DFT results

When ThMn12-type titanium beryllide is calculated with r²SCANh, the mean atomic volume is 9 Å^3/atom. As measured, CoP3 (Im-3) has a volume of 14.33 Å³/atom (diffraction). When cubic cobalt triphosphide [Im-3] is calculated with PET-OMATPES (a learned potential that was trained on r²SCAN), at its own relaxed structure and not DFT's, the mean atomic volume is 14 Å^3/atom.